OsNaBr6 (C2/c) by r2SCAN+rVV10 => cell volume per atom 28 Å^3/atom
KCu3Te2 (C2/m) by r²SCAN => cell volume per atom 24 Å^3/atom [experimental value: volume = 23.66 Å³/atom (diffraction)]
Ni2Mn4GeSi (P-4m2) by r²SCAN => cell volume per atom 12 Å^3/atom
ZrSnSe3 (Pnma) by r2SCAN+rVV10 => cell volume per atom 27 Å^3/atom